First-principles data

| Formula | Symmetry | System | Functional | Remark | Total magnetic moment per atom [μB per atom] | experiment |
|---|---|---|---|---|---|---|
| Co2 Pd1 Pt1 | P4/mmm | - | DFT-r2SCAN | - | 1.3 | - |
| Fe2 Ga2 S5 | P-3m1 | +2.4% [11-20] uniaxial strain | DFT-HSE06 | not the ground state | 0.9 | - |
| perovskite SrFeO3 | - | (110) biaxial strain, ε = -1.5% | LDA+SOC | - | 0.7 | unstrained SrFeO3 (Pm-3m): saturation moment per atom 0.7 μB (in a saturating field, 4 K, pulsed-field magnetization along [111]) |
| Pd4 Ta1 Ti1 Zn2 | Cmmm | - | PBEsol+SOC | - | 0.1 | - |
| Ni8 Sn1 | I4/mmm | - | AM05 | - | 0.3 | - |
| Br5 Cs2 Ni1 | I4mm | - | DFT-HSE06 | - | 0.1 | - |
| Cd1 Gd1 Ge2 Pt1 | F222 | - | DFT-HSE06 | - | 1.4 | - |
| Al1 Fe3 Ni2 | P3m1 | - | DFT (LDA) | - | 0.9 | - |
| Co4 Fe1 Ga3 | P4/mmm | - | rev-vdW-DF2 | - | 0.7 | - |
| Mg4 Mn1 Se2 Te3 | Imm2 | constrained to the Cd4MnSe2Te3 lattice | r²SCAN+rVV10 | - | 0.5 | - |
| Co8 Pd1 | I4/mmm | (001) biaxial strain, ε = +2% | DFT-PBEsol | - | 1.5 | - |
| WCu5 | R32 | - | DFT (LDA) | - | 0.0 | - |
| Fe2 N1 Ni1 Zn1 | P4/mmm | - | DFT (LDA) | - | 0.8 | - |
| Al3 Ca1 Fe2 | P4/mmm | under +3.38% shear between [110] and [001] | DFT-PBEsol | doubtful: it relaxed to a cell whose proportions differ from the given one's by over 8% | 0.2 | - |
| orthorhombic CuGeO3 | - | (001) biaxial strain, ε = -0.5% | MGGAC | not the ground state | 0.2 | - |
| Ag1 Cu1 O10 Se4 | P-1 | - | vdW-DF2 | - | 0.0 | - |
| 1T-VS2 | P-3m1 | under +3.38% shear between [11-20] and [0001] | HSE12 | - | 0.3 | - |
| Cu1 Fr2 I6 Mo1 | Fm-3m | at 0.5 GPa | BEEF-vdW | not the ground state | 0.3 | - |
| Cd2 Fe3 Si1 | R-3m | - | DFT (LDA) | - | 1.0 | - |
| B2 NiMn | Pm-3m | -0.8% uniaxial strain along [110] | DFT-PBEsol | - | 2.1 | - |
| Eu1 Pt1 Si1 Sn2 | I4mm | - | DFT-PBEsol | - | 1.4 | - |
| C1 Hf3 N3 Ru1 | Pm-3m | constrained to the Hf3ZrCN3 lattice | DFT-PBEsol | - | 0.0 | - |
| Pt2 Se4 Te2 Ti1 | P-3m1 | -1% [11-20] uniaxial strain | r²SCAN+D3(BJ) | - | 0.0 | - |
| Al2 Fe7 | P-3m1 | +3.6% equibiaxial strain in (0001), other strain components zero | DFT-PBEsol | - | 1.7 | - |